CdNb₃ in Pm3̄n, No. 223 by MACE-MPA-0 (machine-learned potential) -> G_Hill 50.90 GPa, E_VRH 133.7 GPa, single-crystal elastic constant C11 201.4 GPa, single-crystal elastic constant C12 78.52 GPa, single-crystal elastic constant C44 44.87 GPa, VRH Poisson's ratio 0.314
AlIn₂PAs₂ in Imm2, No. 44 by MACE-MPA-0 (machine-learned potential) -> G_Hill 28.13 GPa, E_VRH 74.02 GPa, VRH Poisson's ratio 0.316, hardness (Vickers, empirical estimate) 4.247 GPa, longitudinal wave velocity of the polycrystalline aggregate 4.754 km/s, aggregate shear-wave velocity VS 2.467 km/s
Mo₆C₅ in C2/m, No. 12 by MACE-MPA-0 (machine-learned potential) -> G_Hill 105.5 GPa, E_VRH 278.6 GPa, VRH Poisson's ratio 0.321, longitudinal wave velocity of the polycrystalline aggregate 6.903 km/s, aggregate shear-wave velocity VS 3.547 km/s, Debye temperature (elastic) 524.7 K
Ba4F4BrClI2 in I4mm by SevenNet-l3i5 (machine-learned potential) -> G_Hill 11.59 GPa, E_VRH 29.83 GPa, largest normal-mode wavenumber at the simulation cell's Brillouin-zone center 278.7 cm⁻¹, enthalpy of mixing ΔH_mix from the P4mm end members Ba₂F₂BrI and Ba₂F₂ClI 0.829 meV per atom, VRH Poisson's ratio 0.287, longitudinal wave velocity of the polycrystalline aggregate 2.849 km/s
InAlGa₂O₆ in R3, No. 146 by SevenNet-0 (machine-learned potential) -> G_Hill 75.95 GPa, E_VRH 200.4 GPa, largest normal-mode wavenumber at the simulation cell's Brillouin-zone center 645.0 cm⁻¹, enthalpy of mixing ΔH_mix from the R3̄ end members GaAlO₃ and GaInO₃ 28.77 meV per atom, VRH Poisson's ratio 0.319, longitudinal wave velocity of the polycrystalline aggregate 6.892 km/s
BiSbTe₃ in Cm, No. 8 by SevenNet-0+D3(BJ) (machine-learned potential) -> G_Hill 12.25 GPa, E_VRH 33.45 GPa, VRH Poisson's ratio 0.365
GaP by LDA -> G_Hill 56.44 GPa, E_VRH 140.1 GPa, single-crystal elastic constant C11 143.2 GPa, single-crystal elastic constant C12 63.65 GPa, single-crystal elastic constant C44 71.35 GPa, VRH Poisson's ratio 0.241 [measured: shear modulus 55.3 GPa (isotropic average of measured elastic constants), Young's modulus 140 GPa, C11 143.9 GPa (zinc blende), C12 62.5 GPa (cubic, single crystal), C44 70.33 GPa (single crystal, 300 K), Poisson's ratio 0.31 (single crystal)]
zincblende Si₀.₅Ge₀.₅ by PBE -> G_Hill 55.29 GPa, E_VRH 133.0 GPa, single-crystal elastic constant C11 130.3 GPa, single-crystal elastic constant C12 46.73 GPa, single-crystal elastic constant C44 66.68 GPa, VRH Poisson's ratio 0.203
ordered InP₀.₈As₀.₂ in R3m, No. 160 by GFN1-xTB (tight binding) -> G_Hill 22.65 GPa, E_VRH 60.82 GPa, single-crystal elastic constant C11 99.57 GPa, single-crystal elastic constant C12 49.77 GPa, single-crystal elastic constant C13 44.17 GPa, single-crystal elastic constant C33 105.5 GPa
AlGa2BP4 in P-42m by PBE -> G_Hill 62.51 GPa, E_VRH 153.0 GPa, enthalpy of mixing ΔH_mix from the P4̄3m end members AlGa₃P₄ and AlB₃P₄ 61.90 meV per atom
Mo3S4Te2 in Cm by MACE-MPA-0+D3(BJ) (machine-learned potential) -> G_Hill 38.31 GPa, E_VRH 96.01 GPa, VRH Poisson's ratio 0.253
CuAu-ordered GaSb₀.₅As₀.₅ by PBE+D3 (remark: doubtful) -> G_Hill 32.05 GPa, E_VRH 80.28 GPa, VRH Poisson's ratio 0.253, longitudinal wave velocity of the polycrystalline aggregate 4.313 km/s, aggregate shear-wave velocity VS 2.482 km/s, Debye temperature (elastic) 274.1 K
LiSbTiSnO₆ in R3, No. 146 by MACE-MPA-0 (machine-learned potential) -> G_Hill 37.47 GPa, E_VRH 98.54 GPa, single-crystal elastic constant C11 149.2 GPa, single-crystal elastic constant C12 82.74 GPa, single-crystal elastic constant C13 42.79 GPa, single-crystal elastic constant C33 164.7 GPa
VNbTaCN₂ in Pm, No. 6 by PET-OMat-S (machine-learned potential) -> G_Hill 136.9 GPa, E_VRH 350.2 GPa, largest normal-mode wavenumber at the simulation cell's Brillouin-zone center 696.9 cm⁻¹, enthalpy of mixing ΔH_mix from the P6̄ end members TaNbVN₃ and TaNbVC₃ -22.78 meV per atom
Li2Na5AgO4 in C2/m by PBE -> G_Hill 13.97 GPa, E_VRH 37.63 GPa, largest normal-mode wavenumber at the simulation cell's Brillouin-zone center 515.7 cm⁻¹, VRH Poisson's ratio 0.346, longitudinal wave velocity of the polycrystalline aggregate 4.601 km/s, aggregate shear-wave velocity VS 2.230 km/s
WSnO₅ in Pmc2₁, No. 26 by MACE-MPA-0 (machine-learned potential) (remark: doubtful) -> G_Hill 70.76 GPa, E_VRH 183.4 GPa, largest normal-mode wavenumber at the simulation cell's Brillouin-zone center 874.7 cm⁻¹, VRH Poisson's ratio 0.296, longitudinal wave velocity of the polycrystalline aggregate 6.124 km/s, aggregate shear-wave velocity VS 3.296 km/s